Simulation summary

With rVV10, we obtain for Sb4Se4BrCl3 [Cm] a conduction-band effective mass of 0.32 mₑ.
With r2SCAN, we obtain for ZrNi6Si4 [P-6m2] an ab-plane electron-phonon resistivity at room temperature of 57.73 uOhm cm, a c-axis electron-phonon resistivity at room temperature of 30.87 uOhm cm, a λep of 0.482 and an electron MFP at room temperature of 4.615 nm.
With N12-SX, we obtain for GaTeI [P-1] a theoretical band gap of 1.42 eV.
Calculations on Mo5S2Se6Te2 [P3m1] (on the lattice of Hf5S2Se6Te2) with r²SCAN+rVV10 yield a theoretical band gap of 0.00 eV.
With r2SCAN, we obtain for Cu2HgSiS4 [I-42m] a C33 of 101.7 GPa, a C44 of 39.67 GPa, a polycrystalline Poisson's ratio ν (Hill average) of 0.332, an aggregate compressional wave velocity VP of 4.830 km s⁻¹, a transverse elastic wave velocity in the polycrystal of 2.425 km s⁻¹ and a Debye temperature from elastic constants of 302.3 K.
With BLYP, we obtain for Na2CdTe2 [P3m1] a hole eff. mass (directional harmonic avg.) of 0.284 mₑ.
With r2SCAN, we obtain for TaNbCo3Cu [R3m] (+3% biaxial strain in the (0001) plane, other dimensions held) (remark: without LO-TO splitting) a top zone-centre optical mode of 357 1/cm.
With HSE06, we obtain for CsO3Br [R3m] an a-axis lattice constant of 6.566 angstrom, a length of lattice vector c of 8.499 angstrom, a mass density of 4.095 g/cm3 and a nearest-neighbor distance averaged over all atoms of 1.973 angstrom. In experiments on it, a = 6.507, c = 8.232 Å.
With rSCAN, we obtain for RbIrSe2 [R-3m] a theoretical band gap of 1.21 eV.
With CHGNet 0.3.0 (machine-learned potential), we obtain for scandium monosilicide (ScSi) [Cmcm] (on the lattice of YSi) (remark: without LO-TO splitting) a top zone-centre optical mode of 267 1/cm.
Calculations on Cd3In3Bi3SeS2 [Cm] with HSE06 yield a theoretical band gap of 0.00 eV.
With HSE06, we obtain for In4Pb [C2/m] a theoretical band gap of 0.00 eV.
Calculations on CaZn3S2Se2 [R3m] with PBEsol yield an atomic volume of 23.0 Å^3/atom.
With MS2, we obtain for TiAuAl [F-43m] an atomic volume of 18.5 Å^3/atom.
With PBEsol, we obtain for Ca2LaNbO6 [R3] (+2% biaxial strain in the (0001) plane, other dimensions held) a strain energy per atom of 11.02 meV per atom and an average in-plane stress (tensile positive) of 5.949 GPa.
Calculations on GaAl2B2N5 [R3m] with vdW-DF2 (remark: doubtful: it includes the strain energy of another functional's geometry) yield a formation enthalpy of -1.03 eV per atom.
Calculations on Hg3ZnS3Te [R3m] with PET-MAD-S 1.6 (machine-learned potential) yield an atomic volume of 26.5 Å^3/atom.
Calculations on YAg2In4 [P4/mmm] (on the lattice of ScAg2In4) with r2SCAN yield a density of electronic states g(E) within roughly 0.2 eV on either side of the Fermi level of 0.365 states/eV per atom.
Calculations on TaCo2Ni [P4/mmm] (on the lattice of TaRh2Ni) with LDA (VWN) yield a net magnetic moment μ of 0.20 Bohr magnetons per atom.
With r2SCAN, we obtain for Ga2Al2N3P [Cmm2] (+1.5% biaxial strain in the (001) plane) a theoretical direct band gap of 0.543 eV.
With r²SCAN+D4, we obtain for carborundum (SiC) [P42/mnm] (-1% uniaxial strain along [100]) an atomic volume of 10.6 Å^3/atom. Experimentally, unstrained SiC (51-layer polytype, R3m) has a volume of 10.34 Å³/atom (diffraction).
Calculations on Hf3Ru3BP2 [P-62m] with HSE06 yield a theoretical band gap of 0.00 eV.
With AM05, we obtain for Pb7S2Se3Te2 [R3m] a hole eff. mass (directional harmonic avg.) of 0.942 mₑ.
With r²SCAN+D3(BJ)-ATM, we obtain for Cs3NaMoWO8 [P3m1] (+0.5% biaxial strain in the (0001) plane) a ⟨ε∞⟩ of 2.707, an orientationally averaged refractive index in the long-wavelength limit of 1.645 and a birefringence Δn (ne − no) of 0.032.